DFT results

ordered Ga₀.₅Al₀.₅P (Cm, No. 8) / LAK (remark: doubtful: it includes the strain energy of another functional's geometry) / energy relative to the Cm order with 44% unlike pairs: 0.373 meV/atom
ordered Sn₀.₅Si₀.₅C (P3m1, No. 156) / DFT-PBEsol / lowest optical phonon at the zone centre (negative if imaginary): 82.90 cm⁻¹
Y2Sc5N7 (R-3m) / PET-MAD-S 1.6 (machine-learned potential) / volume: 12.2 Å³/atom
ZrTe2 (Pa-3) / rVV10 / density: 6.135 g/cm³ / mean distance to the nearest neighbour: 2.960 Å / lattice constant a: 7.212 Å / shortest distance from Zr to another atom: 2.960 Å; vs measured: ZrTe2 (P-3m1): density = 6.38 g/cm³
ordered Hg₀.₅Zn₀.₅S (R3m, No. 160), at a pressure of 2 GPa / PET-MAD-S 1.6+D3(BJ) (machine-learned potential) / volume: 21.6 Å³/atom
Ge₃C (P3m1, No. 156) / RPBE (remark: doubtful: it includes the strain energy of another functional's geometry) / formation energy: 0.63 eV/atom
Pb₂HfRuO₆ (I4mm, No. 107) / DFT-PBEsol / formation energy: -1.78 eV/atom
TiVO4 (I-4m2), +1.2% uniaxial strain along [001] / DFT-PBEsol / density of states within about 0.2 eV of the Fermi level: 0.536 states/eV per atom / spin polarisation near the Fermi level: 95.58 % / largest spin moment on one atom: 0.944 μB
MgTiO₃ (I4/mcm, No. 140) / DFT-PBE (remark: doubtful) / formation energy: -2.70 eV/atom; vs measured: MgTiO3 (R-3): formation enthalpy = -1570 kJ/mol (298 K, Kubaschewski's thermochemical tables)
Sc₅Mn₂Cd₄ (Pbam, No. 55) / DFT-PBE / volume: 20.6 Å³/atom
delta′-NbN (P63/mmc), -0.8% biaxial strain in the (0001) plane / DFT-PBE (remark: without LO-TO splitting) / highest zone-center phonon frequency: 648 cm-1
zinc-blende GeC (F4̄3m, No. 216) / GLLB-SC / mean electron effective mass: 0.33 m_e
Zn₅Sn (R32, No. 155) / DFT-PBE / lattice constant a: 4.623 Å / lattice constant c: 18.14 Å / density: 6.613 g/cm³ / mean distance to the nearest neighbour: 2.681 Å
ordered SnHf₀.₅Zr₀.₅O₃ (R3m, No. 160) / TASK / mean electron effective mass: 0.44 m_e
alpha-Sn / DFT (LDA) (remark: without LO-TO splitting) / highest zone-center phonon frequency: 182 cm-1; vs measured: Sn (alpha (diamond cubic), Fd-3m): highest zone-centre phonon = 196.7 cm⁻¹ (film, 300 K, Raman mapping)
MnFe₂Ni₂ (I4mm, No. 107) / DFT-PBE / lattice constant a: 2.478 Å / lattice constant c: 17.60 Å / density: 8.726 g/cm³ / mean distance to the nearest neighbour: 2.439 Å / shortest distance from Fe to its first shell of neighbours: 2.379 Å / longest distance from Fe to its first shell of neighbours: 2.526 Å
Na₄RuIrO₆ (C2, No. 5) / DFT-PBEsol / volume: 11.2 Å³/atom
Bi₂SeTe₂, ultrathin sheet, uniaxially strained in-plane by -2%, normal to a shortest lattice vector / DFT-PBE (remark: doubtful) / ionization energy: 5.86 eV
NdAuCd (P6₃/mmc, No. 194) / MACE-MPA-0 (machine-learned potential) / shear modulus (Hill average): 20.34 GPa / Young's modulus (Hill average): 54.60 GPa / Poisson's ratio (Hill average): 0.342 / longitudinal speed of sound in a polycrystal: 2.880 km/s / transverse speed of sound in a polycrystal: 1.410 km/s / elastic Debye temperature: 162.2 K
ordered ScVGe₀.₅Si₀.₅ (P4mm, No. 99), [100] axis strained uniaxially by -2% / DFT-PBE / net magnetic moment: 0.13 μB/atom
vacancy-ordered double perovskite Cs₂SnCl₆ / DFT (LDA) / shear modulus (Hill average): 9.90 GPa / Young's modulus (Hill average): 25.38 GPa / elastic constant C11: 28.72 GPa / elastic constant C12: 14.67 GPa / elastic constant C44: 12.46 GPa
PtNiSi (F-43m) / DFT-PBE / formation energy: -0.57 eV/atom
AlInGa2O6 (P-3m1) / DFT-PBEsol / hole mass (harmonic mean over directions): 1.621 m_e
BaPd2PSb (P4mm), -1% biaxial strain in the (001) plane / DFT-PBE / lattice constant a: 4.364 Å / lattice constant c: 6.210 Å / density: 7.062 g/cm³ / mean distance to the nearest neighbour: 2.704 Å / shortest distance from Sb to its first shell of neighbours: 2.746 Å / longest distance from Sb to its first shell of neighbours: 2.749 Å